According to PBE0@PBE, ordered AlP₀.₅Sb₀.₁₂₅As₀.₃₇₅ in R3m has a computed band gap Eg of 2.13 eV. At the HSE06@PBE level, a two-dimensional (2D) nanosheet of ordered W₀.₅Mo₀.₅S₂ in Pmma (1-layer-thick film) shows a computed band gap Eg of 2.37 eV. Experimentally, W0.5Mo0.5S2 (alloy, P63/mmc) has a band gap of 2.2 eV (1 layer, 300 K, scanning tunnelling spectroscopy). At the r2SCAN level, GaPSZn in R3m shows a computed band gap Eg of 2.31 eV. At the RPBE level, a slab cut parallel to the (100) plane of ordered Ti₀.₅Zr₀.₅ (film thickness ca. 8 Å, Miller–Bravais indices {11-20} in the hexagonal parent, Nb substitution at the outermost Ti positions) shows a computed band gap Eg of 0.00 eV. At the WC level, ordered NbAs₀.₅P₀.₅ in Imm2 shows a computed band gap Eg of 0.00 eV. According to LDA, GaAl2P3 in Imm2 has a computed band gap Eg of 1.44 eV. According to r2SCAN, Al₃GaIn₂N₆ in P31m has a computed band gap Eg of 1.85 eV. At the MS2 level, a two-dimensional (2D) nanosheet of ordered GeS₀.₅Se₀.₅ in P2₁/m (1-layer-thick film) shows a computed band gap Eg of 1.44 eV. Experimentally, bulk GeS0.5Se0.5 (alloy, Pnma) has a band gap of 1.28 eV (optical absorption).